AlB2-type MnB2 (P6/mmm) / HISS / calculated band gap 0.0 eV [experimental value: band gap = 0 eV (a metal, no gap)]
B6NP4As (P3m1), at 5 GPa / TASK / calculated band gap 0.6 eV
MgGeAs2 (I-42d) / HSE06 / calculated band gap 1.5 eV
ordered GaP0.6As0.4 (C2), -1% biaxial strain parallel to (010) / PBEsol / calculated band gap 1.2 eV [experimental value: unstrained GaP0.6As0.4 (alloy, F-43m): band gap = 2.1 eV (300 K)]
Al3RuNi (I4mm) / HSE06 / calculated band gap 0.0 eV
VZrTiTe6 (Cm), +1.6% biaxial strain parallel to (001) / HSE06 / calculated band gap 0.0 eV
AlGaS3 (Cmc21), -2.25% (010) biaxial strain, out-of-plane dimension fixed / HSE06+D3 / calculated band gap 3.6 eV
VW3Se8 (P-6m2) / HSE06 (remark: doubtful) / calculated band gap 0.4 eV